Computed values

Q: What does DFT-r2SCAN give for beta-Ag8Se6Sn?
A: The calculated E_g (direct) is 0.37 eV and the calculated electronic band gap E_g with SOC included is 0.35 eV.
In experiments on it, the band gap is 0.83 eV (optical absorption edge) and the optical gap is 0.83 eV (β', 295 K, absorption edge).

Q: What does DFT-r2SCAN give for Sc2MnSnC in P4/mmm?
A: The density of states at the Fermi level with spin-orbit coupling is 0.18 per eV per atom.

Q: What does DFT-r2SCAN give for Sc4Co2In5 in P2/m?
A: The maximum ρλ over the transport axes is 35.0 ×10⁻¹⁶ Ω m² and the spin polarisation of the current is 13 %.

Task: estimate the r²SCAN+rVV10 result for C20H16Br2CuN8O8 in P-1, #2.
Answer: mean Cu Bader volume 10.2 Å^3, mean C Bader volume 8.6 Å^3, mean O Bader volume 17.1 Å^3, mean N Bader volume 13.2 Å^3, mean H Bader volume 4.4 Å^3 and mean Br Bader volume 31.4 Å^3

Q: What does DFT-r2SCAN give for AgLa2Pt4Si3 in P-4m2, #115?
A: The shortest Pt–Si distance is 2.36 Å, the shortest Pt–Ag distance is 2.62 Å and the shortest La–Pt distance is 3.22 Å.

Task: estimate the DFT-r2SCAN result for wurtzite-stannite CdCu2S4Si.
Answer: EFG V_zz (Si) 0.108 ×10²¹ V/m² and electric field gradient asymmetry η at the silicon nucleus 0.82

Q: What does DFT-r2SCAN give for Al3InSc12 in P4/mmm, #123?
A: The DOS at the Fermi level is 0.72 per eV per atom.

Q: What does r²SCAN+rVV10 give for Ba2GeInTe5 in Cmc21, #36?
A: The Ba 5p orbital occupancy per atom is 6.0, the occupied Ba 5p band center relative to the Fermi level is -12.99 eV, the In 5s orbital occupancy per atom is 1.1, the occupied In 5s band center relative to the Fermi level is -5.88 eV, the In 5p orbital occupancy per atom is 1.8 and the Ge 4s orbital occupancy per atom is 1.8.

Q: What does DFT-r2SCAN give for Au2Mg4Ni in R-3m, #166?
A: The atomic volume is 18 A^3/atom.

Q: What does DFT-r2SCAN give for La2Mg4NiRh in Amm2?
A: The hyperbolic bandwidth is 0.00 eV and the average interband ε₂ between 800 and 2500 nm is 32.

Q: What does r²SCAN+rVV10 give for CsS2Ti in Ama2, #40?
A: The electron effective mass along [100] is 0.65 mₑ and the electron effective mass along c is 22 mₑ.

Task: estimate the DFT-r2SCAN result for Ni2P2SrY in P63/mmc, #194.
Answer: interband imaginary permittivity ε″ at 0.5 eV 23, interband imaginary permittivity ε″ at 0.75 eV 35, interband imaginary permittivity ε″ at 1 eV 22, interband imaginary permittivity ε″ at 1.25 eV 10, interband imaginary permittivity ε″ at 1.5 eV 10 and interband imaginary permittivity ε″ at 2 eV 12

Q: What does r²SCAN+rVV10 give for Cl4CsIn2Rb in P2/m, #10?
A: The electron eff. mass (5° off the (100) normal) is 0.65 mₑ and the effective electron mass m*_e (⊥ to that direction) is 0.49 mₑ.

Task: estimate the DFT-r2SCAN result for Ba3Pb(SO4)4 in Pm.
Answer: elastic tensor component C11 107 GPa, elastic tensor component C12 33.2 GPa, elastic tensor component C13 36.0 GPa, elastic tensor component C22 84.9 GPa, elastic tensor component C23 53.3 GPa and elastic tensor component C33 97.3 GPa

Q: What does DFT-r2SCAN give for Fe3Ga4V9 in Pm, #6?
A: The partial DOS of V 3d states at E_F per eV and V atom is 0.81, the partial DOS of Fe 3d states at E_F per eV and Fe atom is 0.48, the partial DOS of Ga 4s states at E_F per eV and Ga atom is 0.013 and the partial DOS of Ga 4p states at E_F per eV and Ga atom is 0.16.

Task: estimate the DFT-r2SCAN result for LaSc2Zn in P4/mmm.
Answer: interband imaginary permittivity ε″ at 3 eV 9.9 and interband imaginary permittivity ε″ at 5 eV 6.1

Task: estimate the r²SCAN+rVV10 result for Cl6MgRbSc in P-31c, #163.
Answer: mean Rb Bader volume 28.6 Å^3, mean Mg Bader volume 5.5 Å^3, mean Sc Bader volume 9.6 Å^3 and mean Cl Bader volume 33.0 Å^3

Task: estimate the r²SCAN+SOC result for La2H2ICl3 in P3m1.
Answer: electronic band gap at the r2SCAN+SOC level 3.27 eV

Q: What does DFT-r2SCAN give for In9Ni13 in C2/m, #12?
A: The atomic volume is 14 A^3/atom.

Q: What does DFT-r2SCAN give for Na3OS3V in Cmc21, #36?
A: The average Bader charge of Na is 0.88 e, the average Bader charge of V is 1.81 e, the average Bader charge of O is -1.07 e and the average Bader charge of S is -1.12 e.

Task: estimate the r²SCAN+rVV10 result for Bi4La3Y in Cmmm, #65.
Answer: EFG V_zz (Y) -0.20 ×10²¹ V/m² and electric field gradient asymmetry η at the yttrium nucleus 0.68

Task: estimate the r²SCAN+rVV10 result for Ca2SiTe4 in Pnma, #62.
Answer: hole mass along the b-axis 0.66 mₑ, m_h* (∥ a) 1.2 mₑ and c-axis hole effective mass 3.0 mₑ

Task: estimate the DFT-r2SCAN result for CoTi5 in P63/mmc, #194.
Answer: atomic volume 16 A^3/atom

Q: What does r²SCAN+rVV10 shifted to the HSE06 gap give for C7H9NO in Pc, #7?
A: The refractive index along the b axis at 589 nm is 1.68, the refractive index at 589 nm for light polarized at 28° to a is 1.75 and the refractive index at 50° from [001] at a wavelength of 589 nm is 1.98.